MnFeNi6 (P4/mmm) was studied in DFT (LDA), where its magnetization M equals 1.14 μB per atom.

PbSnSSe (Pmm2) (shear strain of +4.5% between the [010] and [100] directions) was studied in DFT-PBE (remark: without LO-TO splitting), where its ω_max(Γ) equals 150 1/cm.

Within DFT-PBEsol, W3MoO12 (P4mm) (+2% biaxial strain parallel to (001), zero out-of-plane strain) (remark: doubtful: the gap is so narrow that the bands may be crossed or inverted) is found to have a calculated bandgap energy of 0.12 eV.

Within DFT-PBE, GaAlAsSb (R3m) (remark: doubtful) is found to have a GH of 30.23 GPa, a VRH Young's modulus of 76.04 GPa, a c11 of 93.96 GPa, a c12 of 33.52 GPa, a c13 of 26.56 GPa and a c33 of 109.8 GPa.

CdVF5 (Cmcm) was studied in PBE+U, where its maximum site-projected spin moment equals 1.900 Bohr magnetons.

Y4ZrNi25 (Cmmm) was studied in DFT-PBE, where its enthalpy of formation equals -0.32 eV per atom.

ZnCd2 (I4/mcm) was studied in PET-OMAD-S (machine-learned potential), where its c44 equals 5.62 GPa.

rock-salt ZnO (Fm-3m) was studied in DFT (LDA), where its atomic volume equals 9.2 Å³ per atom. As measured, ZnO (P63mc) has a volume of 11.80 Å³/atom (diffraction).